r²SCAN run on Pt7IrO15F (P32), (10-11) surface finished: surface formation energy = 1.44 J/m^2
r²SCAN run on silicon (P-3m1) finished: calculated electronic band gap = 0.00 eV [experiment: Si (diamond, Fd-3m): band gap = 1.14 eV]
r²SCAN run on BaGaThTiN3 (Cmcm) finished: surface energy of the most stable facet and termination = 0.46 J/m^2, WF of the most easily formed facet in its most stable termination = 1.99 eV
r²SCAN run on Mo2AlC MAX phase (P63/mmc), (10-11) surface finished: surface formation energy = 2.16 J/m^2
HSE06 run on magnesium gallium selenide Mg5Ga2Se8 (P2) finished: calculated electronic band gap = 2.57 eV
r²SCAN run on TlBa2IrNb2O9 (R-3m) finished: magnetic moment = 0.00 μB/atom
HSE06 run on C-type neodymia (remark: 4f levels left out) finished: calculated electronic band gap = 5.12 eV [experiment: Nd2O3 (Ia-3): optical gap = 4.8 eV (give or take 0.1, at an unstated temperature, by spectroscopic ellipsometry, on an epitaxial film)]
r²SCAN run on Cs16Rb8La8H4OF42 (P1), (1-11) surface (remark: perhaps lowered by a distortion) finished: surface formation energy = 0.24 J/m^2